First-principles data

PbCdSe2 in R-3m (+1% uniaxial strain along [0001]) was studied in GGA-PBEsol (remark: without LO-TO splitting), where its highest optical phonon frequency at Γ equals 152 cm⁻¹.

Within PET-MAD-S 1.6 (machine-learned potential), Zn8S5Te3 in P3m1, no. 156 (remark: without LO-TO splitting) is found to have a highest optical phonon frequency at Γ of 333 cm⁻¹.

the Ag-Cu-Al compound Ag2CuAl4 in P4/mmm, no. 123 was studied in GGA-PBEsol (remark: without LO-TO splitting), where its highest optical phonon frequency at Γ equals 296 cm⁻¹.

Within GGA-PBEsol, ZnSiPAs in I212121 (remark: without LO-TO splitting) is found to have a highest optical phonon frequency at Γ of 459 cm⁻¹.

Within HSE06 hybrid DFT, BeCd3Se4 in I-42m (remark: without LO-TO splitting) is found to have a highest optical phonon frequency at Γ of 453 cm⁻¹.

the Pt-Co-Al compound PtCo3Al4 in P4/mmm, no. 123 was studied in r2SCAN meta-GGA (remark: without LO-TO splitting), where its highest optical phonon frequency at Γ equals 416 cm⁻¹.

Within r2SCAN meta-GGA, the Ba-Mg-Cu compound BaMgCu2 in R-3m, no. 166 (with the lattice vectors of BaMgAu2) (remark: without LO-TO splitting) is found to have a highest optical phonon frequency at Γ of 234 cm⁻¹.

KYS2 (potassium yttrium sulfide) in P-3m1, no. 164 was studied in GGA-PBEsol (remark: without LO-TO splitting), where its highest optical phonon frequency at Γ equals 271 cm⁻¹.

Rb3LiI8 (rubidium lithium iodide) in Cm, no. 8 was studied in r2SCAN meta-GGA (remark: without LO-TO splitting), where its highest optical phonon frequency at Γ equals 323 cm⁻¹.

MoN (molybdenum nitride) in P63/mmc, no. 194 was studied in GGA-PBEsol (remark: without LO-TO splitting), where its highest optical phonon frequency at Γ equals 612 cm⁻¹.

Within GGA-PBEsol, Y3Sb2S in P-3m1, no. 164 (remark: without LO-TO splitting) is found to have a highest optical phonon frequency at Γ of 250 cm⁻¹.

the Ir-In-Ga compound Ir2InGa in P4/mmm, no. 123 was studied in r2SCAN meta-GGA (remark: without LO-TO splitting), where its highest optical phonon frequency at Γ equals 230 cm⁻¹.

the Ni-Ag compound NiAg5 in Cmmm, no. 65 ((001) plane strained biaxially by +1.5%) was studied in HSE06 hybrid DFT (remark: without LO-TO splitting), where its highest optical phonon frequency at Γ equals 174 cm⁻¹.

Li4SrSb2 (lithium strontium antimonide) in R-3m, no. 166 (under +1.5% shear between [1-100] and [0001]) was studied in GGA-PBEsol (remark: without LO-TO splitting), where its highest optical phonon frequency at Γ equals 393 cm⁻¹.

Ni2B (nickel boride) in I4/mcm, no. 140 (uniaxial strain ε = +1.2% along [001]) was studied in HSE06 hybrid DFT (remark: without LO-TO splitting), where its highest optical phonon frequency at Γ equals 456 cm⁻¹.

Within r2SCAN meta-GGA, MgHg4S3Te2 in R3m (remark: without LO-TO splitting) is found to have a highest optical phonon frequency at Γ of 282 cm⁻¹.

the Ca-Cd-Ag-In compound CaCdAgIn in F-43m, no. 216 was studied in GGA-PBEsol (remark: without LO-TO splitting), where its highest optical phonon frequency at Γ equals 195 cm⁻¹.

NbMo5 in Cmmm was studied in SevenNet-l3i5 (machine-learned potential) (remark: without LO-TO splitting), where its highest optical phonon frequency at Γ equals 211 cm⁻¹.

When Bi2Se2Te (rhombohedral tetradymite-type, R-3m) at ambient pressure is measured, the highest zone-centre phonon is 159 cm⁻¹ (300 K, polarised micro-Raman). Within r²SCAN+D3(BJ), skippenite (Bi2Se2Te) (P = 6 GPa) (remark: without LO-TO splitting) is found to have a highest optical phonon frequency at Γ of 190 cm⁻¹.

Within r2SCAN meta-GGA, Co3InN in Pm-3m (on the lattice of Co3PdN) (remark: without LO-TO splitting) is found to have a highest optical phonon frequency at Γ of 575 cm⁻¹.

Within Stillinger-Weber (force field), CdHg4SeTe4 in R3m (+1.5% biaxial strain in the (11-20) plane) (remark: without LO-TO splitting) is found to have a highest optical phonon frequency at Γ of 215 cm⁻¹.

the Ca-La-Ce-Zn compound CaLaCeZn in I4/mmm, no. 139 was studied in GGA-PBEsol (remark: without LO-TO splitting), where its highest optical phonon frequency at Γ equals 160 cm⁻¹.

GaAlS3 (gallium aluminum sulfide) in Cc, no. 9 was studied in r2SCAN meta-GGA (remark: without LO-TO splitting), where its highest optical phonon frequency at Γ equals 502 cm⁻¹.

Within r2SCAN meta-GGA, the Nb-Pt compound Nb7Pt in I4/mmm, no. 139 (with the lattice vectors of V7Pt) (remark: without LO-TO splitting) is found to have a highest optical phonon frequency at Γ of 352 cm⁻¹.